[HSE06] hexagonal MoTe2: theoretical VBM–CBM gap = 1.20 eV; vs observed: band gap = 0.88 eV (2H, 300 K, infrared measurement at ambient conditions)
[evGW0@r2SCAN] wurtz-stannite ZnCu2SiS4, under uniaxial strain of +2.25% in the [001] direction: theoretical VBM–CBM gap = 2.40 eV; vs observed: unstrained ZnCu2SiS4 (wurtz-stannite, Pmn21): band gap = 2.97 eV (300 K, indirect)
[LDA (VWN)] PdGe [P213]: theoretical VBM–CBM gap = 0.00 eV
[HSEsol] alpha-MgH2 [P42/mnm]: theoretical VBM–CBM gap = 4.66 eV
[LDA] NbLi3O4 [I4/mmm, No. 139], biaxially strained by +1.5% in the (110) plane: theoretical VBM–CBM gap = 1.07 eV
[evGW@r2SCAN] PtCs2H2 [I4/mmm, No. 139]: theoretical VBM–CBM gap = 3.07 eV
[HSE06] LaIrH6 [R-3m], +2.4% biaxial strain in the (11-20) plane: theoretical VBM–CBM gap = 3.31 eV
[LDA] TiSiC2 [P-4m2], -1% uniaxial strain along [001]: theoretical VBM–CBM gap = 0.25 eV
[HSE06] Ga5In2P3As4 [R3m, No. 160], at the lattice parameters of In2Al5P3As4: theoretical VBM–CBM gap = 0.99 eV
[HISS] SiO2 [I-42d, No. 122]: theoretical VBM–CBM gap = 8.75 eV; vs observed: SiO2 (phase not stated): band gap = 8.8 eV (approximate value)
[LDA] In2Sb [P63/mmc, No. 194]: theoretical VBM–CBM gap = 0.00 eV
[GW (G₀W₀@PBE)] TlLi2AsI6 [R-3, No. 148], under uniaxial strain of +2% in the [0001] direction: theoretical VBM–CBM gap = 2.99 eV